[revPBE] InGa2AlAs4 (Cm): theoretical bandgap = 0.5 eV
[SCAN] HfSn2SiO8 (C2/m): effective mass of electrons = 0.31 m₀
[PBE+U] In6CrSn2O9 (Fm-3m): largest local magnetic moment (spin contribution) = 3.960 μ_B
[PBE+D3(BJ)] CdI2-type MgI2, +1.12% [1-100]/[11-20] shear strain (remark: without LO-TO splitting): highest-frequency Γ mode without LO–TO splitting = 267 cm^-1
[DFT (PBE)] InGaNAs (R3m): lattice constant a = 3.716 Å, unit cell dimension c = 19.85 Å, density ρ = 5.738 g/cm³, mean nearest-neighbor separation = 2.276 Å
[DFT (PBE)] Ge2CSe6 (C222), pressure: 4.5 GPa: theoretical bandgap = 0.0 eV
[SevenNet-0 (machine-learned potential)] Sr2ZrSnO6 (C2/m): volume per atom = 14 Å3/atom
[DFT (PBE)] Cs2Au2Br3Cl3 (Fmm2), biaxially strained by -3.6% in the (100) plane (remark: doubtful): mean nearest-neighbor separation = 2.729 Å, minimum first-shell coordination distance d_min of Au = 2.365 Å, d_max from Au to its first coordination shell = 2.577 Å, strain perpendicular to the (100) plane = 2.628 %
[DFT (PBE)] SnMoSe4 (P-3m1) (remark: doubtful: it includes the strain energy of another functional's geometry): heat of formation = -0.3 eV per atom
[rev-vdW-DF2] Sn2Ge3Te5 (C2/m): direction-averaged hole mass mh (harmonic mean) = 0.051 m₀
[SevenNet-l3i5 (machine-learned potential)] layered perovskite Sr2MoO4 (I4/mmm), +0.8% biaxial strain in the (100) plane: E(ε) − E(0) = 1.398 meV atom⁻¹, average in-plane normal stress (+ tensile, − compressive) = 1.852 GPa
[PET-OMat-S (machine-learned potential)] Ru2GeSi (P21), +0.75% uniaxial strain along [010] (remark: without LO-TO splitting): highest-frequency Γ mode without LO–TO splitting = 408 cm^-1
[DFT (PBE)] Cs2SnBr2I4 (Imm2), ε_[001] = -0.8%, uniaxial: volume per atom = 46 Å3/atom
[r2SCAN meta-GGA] Zn2SSe (P3m1), biaxially strained by -2.4% in the (0001) plane: effective mass of electrons = 0.17 m₀
[DFT-LDA] Ga2AlN3 (P3m1): static dielectric constant ε0 = 9
[r2SCAN meta-GGA] Ga5ScN6 (R3): effective mass of electrons = 0.22 m₀
[r2SCAN meta-GGA] CuInW2O8 (P2), -2% uniaxial strain along [001] (remark: doubtful): direction-averaged hole mass mh (harmonic mean) = 3.103 m₀
[DFT (PBE)] Bi2Se3O10 (C2/c), biaxially strained by -1.2% in the (001) plane: volume per atom = 16 Å3/atom [experimental value: unstrained Bi2Se3O10 (C2/c): volume = 14.59 Å³/atom (173 K, diffraction)]
[vdW-DF-cx] MoFe6Co (P-6m2): volume per atom = 11 Å3/atom
[DFT-LDA] AuAg9In2 (Cmmm), pressure: 6 GPa: density of states within about 0.4 eV of the Fermi energy = 0.281 states/eV per atom
[PET-OMAD-S (machine-learned potential)] RbAuSe (Cmcm), +1.5% [001]/[010] shear strain: E(ε) − E(0) = 0.269 meV atom⁻¹, τ_shear = 0.174 GPa
[MACE-MPA-0 (machine-learned potential)] ZrGe3O8 (C2/m), pressure: 6 GPa: volume per atom = 10 Å3/atom
[DFT (PBE)] TiSiO4 (Pmn21): theoretical minimum direct band gap = 1.641 eV
[DFT-LDA] Ru5Co (P-6m2): volume per atom = 13 Å3/atom